Within MS2, monoclinic PtZrS₂Se₂ (space group Pm, #6) is found to have a calculated energy band gap of 0.69 eV. Within revPBE, the (010) surface of Mg2CdO3 (space group Immm) (9.0 Å film) (remark: doubtful: it includes the strain energy of another functional's geometry) is found to have a specific surface energy of 0.58 J/m². hexagonal gallium selenide GaSe (space group P6₃/mmc, #194) was studied in GGA-PBEsol, where its DOS within ~0.4 eV of E_F equals 0.299 states/eV per atom. Within GGA-PBE, the (110) surface of InTe (space group C2/m) (16.6 Å film) is found to have a VBM depth below vacuum of 5.12 eV. Within HSE06@PBE, a two-dimensional crystal of orthorhombic GeSe (2 layers) is found to have a VBM depth below vacuum of 4.78 eV. As measured, GeSe (orthorhombic (GeS-type, Pnma)) has an ionisation energy of 5.47 eV (photoemission). Within GGA-PBEsol, the (1 1 0) β-SiC surface (6.2 Å film, hydrogen-capped) is found to have a calculated smallest valence-to-conduction band gap at the same k-point of 2.445 eV. When bulk SiC (3C, F-43m) is measured, the smallest direct gap is 6.0 eV (298 K). A (11-20) film of HfSe (about 9 Å thick) was studied in LDA+SOC, where its calculated energy band gap equals 0.00 eV. the (1 0 0) orthorhombic magnesium zinc telluride Mg₂Zn₃Te₅ surface (space group Imm2, #44) (6.6 Å film) was studied in GGA-PBEsol, where its specific surface energy equals 0.36 J/m². the (0 1 0) monoclinic sodium cobalt gallium oxide Na₂CoGaO₄ surface (space group C2/m, #12) (5.9 Å film) was studied in GGA-PBEsol, where its mean nearest-neighbor separation equals 1.971 angstrom, its distance between the top and bottom atomic planes of the slab equals 5.048 angstrom and its shortest interatomic distance equals 1.823 angstrom. Within r2SCAN meta-GGA, the (101̄0) rhombohedral Hf₂CO surface (space group R3̄m, #166) (3.7 Å film) (remark: doubtful: it includes the strain energy of another functional's geometry) is found to have a specific surface energy of 2.46 J/m². Neutral V_Na (next to 3 Cl and 1 P) in monoclinic Na₄K₄AsPCl₂ (space group Pm, #6) (24-atom cell, from the pure elements) was studied in PET-OMat-S (machine-learned potential), where its defect formation energy equals 0.39 eV. A two-dimensional crystal of 3R-MoS₂ (5 layers) was studied in r2SCAN meta-GGA (remark: doubtful), where its electron affinity equals 4.57 eV. In the lab, MoS2 (P63/mmc) shows an electron affinity of 4 eV. tetragonal InSiGeNbO₈ (space group I4̄m2, #119) was studied in GGA-PBE (remark: doubtful: it includes the strain energy of another functional's geometry), where its energy of mixing ΔE_mix (reference states: InSi₂NbO₈ and InGe₂NbO₈, both in space group I4̄m2) equals 9.027 meV atom⁻¹. Within r2SCAN meta-GGA, B20 AlPt (space group P2₁3, #198) (remark: doubtful) is found to have a DOS within ~0.2 eV of E_F of 0.161 states/eV per atom. Within GGA-PBE, cubic intermetallic LuReNiAl (space group F4̄3m, #216) (remark: doubtful: it includes the strain energy of another functional's geometry) is found to have a heat of formation of -0.03 eV/atom. orthorhombic Ca₁₂Si₃GeO₄ (space group Pmm2, #25) was studied in GGA-PBEsol (remark: doubtful: the gap is so narrow that the bands may be crossed or inverted), where its calculated energy band gap equals 0.02 eV.